formula & space group & system & expt. & theory & remark & result \\
\hline
orthorhombic O4PbS & Pmn21 & - & O4PbS (Pnma): bulk modulus = 59 GPa (synchrotron X-ray diffraction in a diamond anvil cell) & PBEsol & - & bulk modulus 46 GPa \\
tetragonal Ge2PbV & P4/mmm & - & - & PET-OMat-S (machine-learned potential) & without LO-TO splitting & highest zone-center phonon frequency 322 cm⁻¹ \\
MoTe4W & - & freestanding sheet & - & revPBE & - & work function 4.3 eV \\
trigonal AgNiPdSn & P3m1 & - & - & revPBE & - & formation energy 0.2 eV per atom \\